Formula & Space group & System & lab value & Theory & Remark & Magnetic moment [μB/atom] \\
\hline
KIn$_2$CrF$_{10}$ & Pmma, No. 51 & - & - & r2SCAN & - & 0.00 \\
Gd$_3$MnB$_5$Si$_2$ & Cmcm, No. 63 & - & - & PBE+U & - & 1.90 \\
FeNiO$_2$ & P3m1, No. 156 & - & - & PBE & doubtful & 1.33 \\
Cr3CoS4Br4 & - & sheet & - & r2SCAN & - & 0.75 \\
CrNiAs & P$\bar{6}$2m, No. 189 & [11$\bar{2}$0]–[1$\bar{1}$00] shear strain: +4.5% & unstrained CrNiAs (P-62m): saturation moment per atom = 0.3713 μB (powder, 4.2 K, SQUID magnetometry) & PBEsol & - & 0.93 \\
Ni & Fm-3m & - & saturation moment per atom = 0.61 μB (fcc) & PBE & - & 0.66 \\
Mo$_3$VS$_4$Se$_4$ & P3m1, No. 156 & - & - & rSCAN & - & 0.08 \\
Mn$_2$CuAuIn$_8$ & P422, No. 89 & - & - & PBEsol & - & 0.02 \\
MnCoNi$_6$ & P4/mmm, No. 123 & uniaxially strained by -1% along [110] & - & PBEsol & - & 1.08 \\
NbMnCoTl & F-43m & - & - & HSE06 & not the ground state & 1.04 \\
FePtNi & P3m1, No. 156 & biaxially strained by +2% in the (0001) plane & - & LDA & - & 1.23 \\
LaCeBr$_6$ & P$\bar{6}$, No. 174 & uniaxially strained by +3% along [0001] & - & r2SCAN & - & 0.12 \\
LuNi$_5$ & P6/mmm, No. 191 & - & - & revPBE & - & 0.22 \\
W$_2$TaReS$_8$ & P$\bar{6}$m2, No. 187 & ε = +2% along [11$\bar{2}$0], all other strain components zero & - & PBE+D3(BJ) & - & 0.04 \\
MnFePdNi$_9$ & Amm2, No. 38 & - & - & PBEsol & - & 0.96 \\
NaMnMo$_2$O$_8$ & C2/c, No. 15 & - & - & PBE+U & - & 0.33 \\
PbFe2HfO6 & R32 & - & - & PBEsol & - & 0.60 \\
Fe$_3$Co$_2$Ni & P4/mmm, No. 123 & - & - & WC & - & 2.05 \\
RuNbO$_4$ & Cmmm, No. 65 & biaxially strained by +2.4% in the (100) plane & - & PBE & - & 0.15 \\
CuZn$_7$O$_8$ & Amm2, No. 38 & - & - & r2SCAN & - & 0.06 \\
MoReTe$_4$ & P$\bar{6}$m2, No. 187 & - & - & r2SCAN & - & 0.16 \\
Ti2TaVS8 & Cmm2 & +1.5% biaxial strain in the (100) plane & - & r2SCAN & - & 0.15 \\
Pb$_2$TiTaO$_6$ & P4/mmm, No. 123 & ε = +1% along [100], all other strain components zero & - & PBE & doubtful & 0.07 \\
SrCaVO$_4$ & I4mm, No. 107 & - & - & LDA & - & 0.11 \\
Ti$_3$Cr$_3$Al$_2$C$_4$ & P$\bar{3}$m1, No. 164 & - & - & PBE & - & 0.11 \\
Co2Zn2Ta2O9 & P-3c1 & - & - & PBE+U & - & 0.00 \\
chromous iodide (CrI$_2$) & P2$_1$, No. 4 & - & - & PBE+D3(BJ) & - & 0.00 \\
NaAgCr$_2$F$_8$ & Immm, No. 71 & - & - & HSE06 & - & 0.50 \\
LiMnF$_4$ & I4$_1$/amd, No. 141 & - & - & PBE+U & not the ground state & 0.67 \\
NiVO$_3$F & P2$_1$/m, No. 11 & - & - & PBE+U & - & 0.00 \\
Co$_7$Cu & C2/m, No. 12 & uniaxially strained by -1% along [001] & - & PBEsol & - & 1.42 \\
cupric sulfate (CuSO$_4$) & Pnma, No. 62 & - & - & PBEsol & - & 0.16 \\